Calculated properties

rocksalt PbTe
functional: PET-OMAD-S (machine-learned potential)
volume: 33.4 Å³/atom
experiment: volume = 33.60 Å³/atom (diffraction)